IrAl5 in I4/mcm by r²SCAN => formation energy -0.50 eV atom⁻¹
β-gallium(II) selenide by HSE06+D3(BJ) => calculated electronic band gap 1.66 eV [measured: band gap 1.94 eV (photoconductivity onset)]
Ba3SeO6 in R-3 by PBEsol => average volume per atom 15.5 Å^3/atom
Ga2Al3P3As2 in R3m, (0001) in-plane biaxial strain of +0.5% by HSEsol => calculated electronic band gap 1.85 eV
ZnInGaTe4 in I-4 by WC => average volume per atom 31.1 Å^3/atom
InGa3Sb4 in R3m by PBEsol (remark: without LO-TO splitting) => top zone-centre optical mode 213 cm-1
YHfNb2Ge2 in P4mm by PBEsol+DMFT => largest long-lived d-shell local moment in the paramagnetic state 0.109 μ_B, maximum instantaneous local moment of a d shell 1.720 μ_B, m*/m_band 1.050
Mg4SnS4Te in R3m, at the lattice parameters of Cd4SnS4Te by PET-OMat-S (machine-learned potential) (remark: without LO-TO splitting) => top zone-centre optical mode 305 cm-1